Calculated properties

crystal  space group  method  remark  volume [Å³ per atom]  measured
EuF2  Fm-3m  LAK  -  17  volume 16.23 Å³/atom (diffraction)
Cs2HgSn3S8  P212121  vdW-DF3-opt2  -  30  volume 30.25 Å³/atom (293 K, diffraction)
ZnMoO4  P-1  RPBE  it relaxed far from the starting structure  16  volume 14.27 Å³/atom (diffraction)
Pb4B2O10S  P2_1/c, No. 14  vdW-DF2  -  16  volume 14.55 Å³/atom (294 K, diffraction)